Computed values

AlK3P2 (Ibam) / r2SCAN / atomic volume 28.9 Å³ per atom; vs expt.: AlK3P2 (P-1): volume = 29.67 Å³/atom (diffraction)
half-Heusler AsIrTi (F-43m) / PBE / formation energy -0.82 eV atom⁻¹
Rb2CoH5 (Fmm2) / r2SCAN / atomic volume 18.6 Å³ per atom
silicon diphosphide (P-42m) / r2SCAN+rVV10 / total magnetic moment per atom 0.00 μB/atom
NaV3O6 (Cmcm) / r2SCAN+U / formation energy -2.39 eV atom⁻¹
Na3CO2I3 (C2/m) / PBE / atomic volume 30.6 Å³ per atom
Co4GaNb2Sn (R-3m) / PBE / computed band gap 0.00 eV
Mo3NbRe3 (P-6m2) / PBEsol, harmonic / lowest Γ-point optical phonon frequency (PBEsol, negative if imaginary) 99 1/cm / PBEsol maximum zone-center phonon frequency without the nonanalytic term 276 1/cm / lowest cell-doubling zone-boundary phonon frequency from PBEsol (imaginary frequencies given as negative) 67 1/cm / most negative phonon frequency (PBEsol, 0 if no imaginary modes) 0 1/cm / highest phonon frequency calculated with PBEsol 282 1/cm / PBEsol mean phonon frequency ⟨ω⟩ 157 1/cm
NiO (Fm-3m) / PBE / formation energy -0.63 eV atom⁻¹; vs expt.: formation enthalpy = -240 kJ/mol (cubic, 298 K)
Br5Mn4N (I-4) / r2SCAN+U+rVV10 / ρ 3.92 g cm⁻³ / energy relative to the most stable decomposition products 144 meV/atom
cobalt(II) orthosilicate (Fd-3m) / a test of r2SCAN+U's magnetic order (no splitting calculated) / average altermagnetic spin splitting (HSE06) 0.000 eV
cobalt(II) chloride (Pbca) / r2SCAN+rVV10 / ρ 4.16 g cm⁻³ / cohesive energy of the solid 3.29 eV atom⁻¹; vs expt.: CoCl2 (R-3m): cohesive energy = 3.42 eV per atom (heats of formation); CoCl2 (hexagonal, R-3m): density = 3.356 g/cm³ (298 K)
Pt2SiSn (Pmmn) / the RPA on formation and cohesion (on PBEsol's orbitals) (remark: from white Sn) / RPA energy of formation ΔEf -0.60 eV atom⁻¹
cobalt(III) fluoride (I4/m) / r2SCAN+U / atomic volume 12.9 Å³ per atom; vs expt.: CoF3 (R-3c): volume = 12.09 Å³/atom (diffraction)
LaNaS4 (C2) / r2SCAN / total magnetic moment per atom 0.00 μB/atom
Cl6CoCs2V (Pmma) / r2SCAN / computed direct gap Eg^dir 0.28 eV